Calculated properties

Q: What does r²SCAN give for Al3 Hf2 Mo1 (space group Cmcm, orthorhombic)?
A: The volume is 17.4 Å³/atom.

In experiments on Bi4Te3 (R-3m), the volume is 34.22 Å³/atom (diffraction).
Task: estimate the r²SCAN+D4 result for pilsenite (Bi4Te3).
Answer: volume 35.0 Å³/atom

Task: estimate the r²SCAN result for C1 Ge1 V2 (space group P63/mmc, hexagonal).
Answer: volume 11.7 Å³/atom

Q: What does r²SCAN+U give for BaGdFe4O7 (space group P21)?
A: The volume is 14.3 Å³/atom.

Q: What does r²SCAN give for LiSrTa2O6F (space group Imma)?
A: The volume is 13.0 Å³/atom.

Task: estimate the r²SCAN result for In2 Pd2 Sc1 (space group P-3m1, trigonal).
Answer: volume 19.9 Å³/atom

Task: estimate the r²SCAN result for N6 Sr7 Ti1 (space group Pbcn, orthorhombic).
Answer: volume 19.1 Å³/atom

Task: estimate the r²SCAN result for Mg2 N1 Pb1 (space group P63/mmc, hexagonal).
Answer: volume 17.6 Å³/atom

Q: What does r²SCAN give for Cu2 S1 Se2 Zr1 (space group C2/m, monoclinic)?
A: The volume is 20.5 Å³/atom.

Task: estimate the PBE0 result for Al2 O6 Sr3 (space group I4/mmm, tetragonal).
Answer: volume 12.8 Å³/atom

Q: What does r²SCAN give for N1 O2 Zr5 (space group C2/c, monoclinic)?
A: The volume is 15.0 Å³/atom.

Experiment gives InP (F-43m) a volume of 25.03 Å³/atom (diffraction).
Q: What does HSE06+D3 give for zinc-blende InP (space group F-43m)?
A: The volume is 24.8 Å³/atom.

Task: estimate the r²SCAN result for Ta5W5Mo2 (space group C2/m).
Answer: volume 16.6 Å³/atom

Experimentally, Cd2As2O7 (C2/m) has a volume of 13.55 Å³/atom (293 K, diffraction).
Task: estimate the PBE0 result for thortveitite-type Cd2As2O7.
Answer: volume 13.8 Å³/atom

When LaAlO3 (R-3c) is measured, the volume is 10.85 Å³/atom (diffraction).
Q: What does r²SCANh give for rhombohedral LaAlO3?
A: The volume is 10.8 Å³/atom.

Task: estimate the r²SCAN result for Al2 Be1 S4 (space group I-42m, tetragonal).
Answer: volume 19.2 Å³/atom

Measurements on Cu2CdGeS4 (Pmn21) find a volume of 19.85 Å³/atom (diffraction).
Q: What does HSEsol give for wurtzite-stannite Cu2CdGeS4?
A: The volume is 19.4 Å³/atom.

Measurements on NiSb2O4 (P42/mbc) find a volume of 14.79 Å³/atom (diffraction).
Task: estimate the r²SCAN+U result for schafarzikite-type NiSb2O4.
Answer: volume 15.1 Å³/atom

Q: What does r²SCAN give for Ag1 Al1 Se4 Sn1 (space group I-4, tetragonal)?
A: The volume is 27.4 Å³/atom.

Q: What does HSE give for Nb1 O4 Rb3 (space group Pnma, orthorhombic)?
A: The volume is 22.3 Å³/atom.

Q: What does r²SCAN give for O5 Ti4 (space group P4/n, tetragonal)?
A: The volume is 10.0 Å³/atom.

As measured, Nb2O5 (C2/c) has a volume of 11.91 Å³/atom (diffraction).
Q: What does r²SCAN give for zeta-Nb2O5?
A: The volume is 12.1 Å³/atom.

Experimentally, Ge2 N2 O1 (Cmc21) has a volume of 13.68 Å³/atom (diffraction).
Q: What does r²SCAN give for Ge2 N2 O1 (space group Cmc21, orthorhombic)?
A: The volume is 13.8 Å³/atom.

In experiments on Rb1 Sb1 (P212121), the volume is 42.17 Å³/atom (diffraction).
Q: What does r²SCAN give for Rb1 Sb1 (space group P212121, orthorhombic)?
A: The volume is 43.4 Å³/atom.